Calculated properties

ilmenite-type MgSnO3 (R-3) by SevenNet-0+D3(BJ) (machine-learned potential) => E_form -2.23 eV/atom
Hf5N5O2 (C2/m) by LDA (remark: doubtful: it includes the strain energy of another functional's geometry) => E_form -2.51 eV/atom
ZrTa2Nb3N6 (Amm2) by PET-OMat-S (machine-learned potential) => E_form -1.20 eV/atom
LaNi4Pt (Cmmm) by r2SCAN (remark: doubtful: it includes the strain energy of another functional's geometry) => E_form -0.46 eV/atom
YCoC2 (Amm2) by revPBE (remark: doubtful: it includes the strain energy of another functional's geometry) => E_form -0.41 eV/atom
CrNiTe2 (Imm2) by PBEsol (remark: doubtful: it includes the strain energy of another functional's geometry) => E_form 0.02 eV/atom
HfSn3O8 (P-42m) by vdW-DF => E_form -2.00 eV/atom
La2Zn6SnGe2 (Amm2) by LDA (remark: doubtful: it includes the strain energy of another functional's geometry) => E_form -0.42 eV/atom
ordered Sc0.5In0.5N (P4/mmm) by r2SCAN (remark: doubtful: it includes the strain energy of another functional's geometry) => E_form -1.02 eV/atom
Sc2AsPO8 (I-4m2) by PBEsol => E_form -2.67 eV/atom
Hf2P3I3 (Pm), two-dimensional structure, layer count 1 by PBE+D3(BJ) => E_form -0.49 eV/atom
TiNb5Cr2C4 (Pm) by PET-OMat-S (machine-learned potential) => E_form -0.40 eV/atom
In2AlSb2As (P3m1) by PBEsol => E_form -0.11 eV/atom
GeBi2Te4 (R-3m), two-dimensional structure, layer count 1 by PBE (remark: doubtful: it includes the strain energy of another functional's geometry) => E_form -0.18 eV/atom
MnPSe3 (C2/m), two-dimensional structure, layer count 1 by MACE-MPA-0 (machine-learned potential) (remark: doubtful: it includes the strain energy of another functional's geometry) => E_form -0.27 eV/atom
Ti2Cu (I4/mmm) by vdW-DF-C09 (remark: doubtful: it includes the strain energy of another functional's geometry) => E_form -0.11 eV/atom; vs expt.: formation enthalpy = -24.6 kJ/mol, or -0.08499 eV/atom (calorimetry)
AgAlW2O8 (P2/c) by SCAN (remark: doubtful: it includes the strain energy of another functional's geometry) => E_form -2.26 eV/atom
MoSeTe (P21/m) by r2SCAN+D3(BJ) (remark: doubtful: it includes the strain energy of another functional's geometry) => E_form -0.50 eV/atom
Sc2InN3 (P2_1/m) by PBEsol => E_form -1.29 eV/atom
TaVC2 (R-3m) by PET-OMat-S (machine-learned potential) => E_form -0.52 eV/atom
wurtzite AlN by LAK (remark: doubtful: it includes the strain energy of another functional's geometry) => E_form -1.61 eV/atom; vs expt.: formation enthalpy = -318 kJ/mol (hexagonal, 298.15 K)
SnPbSi4C2Ge4 (Cm) by r2SCAN => E_form 0.42 eV/atom
Hf3Nb5N8 (Amm2) by PBEsol (remark: doubtful: it includes the strain energy of another functional's geometry) => E_form -1.51 eV/atom
TiVMo2O8 (P-1) by PBEsol => E_form -2.32 eV/atom